DFT results

compound; symmetry; system; theory; calculated E_gap [eV]; experiment
TaFe₂Al; Fm3̄m; on the lattice of VFe2Al; DFT (r2SCAN); 0.8; -
Ga5PAs2Sb2; R3m; -; hybrid DFT (HSE06); 0.2; -
BaGa₃Si; I4mm; -; MS2; 0.0; -
Ba₂CuZnGe₂; P6̄m2; -; hybrid DFT (HSE06); 0.0; -
ceria (CeO₂); -; +1.5% biaxial strain in the (111) plane; DD-r2SCANH; 3.2; unstrained CeO2 (fluorite, Fm-3m): band gap 3.2 eV (single crystal, UV-visible absorption)
TaW₂Ti; Pm; -; hybrid DFT (HSE06); 0.0; -
ordered GaP₀.₂₅As₀.₂₅Sb₀.₅; Pmm2; -1.5% uniaxial strain along [010]; DFT (LDA); 0.0; -
RhAlI₆; C2; -; HSE06+D3; 2.3; -
Cd₂ZnS₂Se; Imm2; -; DFT (PBEsol); 1.0; -
ZrVN₂; Pmma; -; r2SCAN+D3(BJ); 0.0; -
PbAl₂Si₂O₈; P3̄; -; r2SCAN+rVV10; 4.7; -
ordered Mg₀.₂Zn₀.₈S₀.₈Se₀.₂; R3m; +3% biaxial strain in the (0001) plane, other dimensions held; LC-ωPBE; 7.4; -
hexagonal La2O3; P-3m1; -1.5% uniaxial strain along [1-100]; hybrid DFT (HSE06); 5.3; unstrained La2O3 (P-3m1): band gap 5.4 eV (single crystal, optical absorption edge)
FeB-type TiSi; Pnma; -0.8% biaxial strain in the (100) plane; hybrid DFT (HSE06); 0.0; unstrained TiSi (Pnma): band gap 0 eV (metallic, no gap)
AgTlSnF₆; P312; -; DFT (PBEsol); 2.5; -
Ni₃In₂Ag; P6/mmm; -; DFT (PBEsol); 0.0; -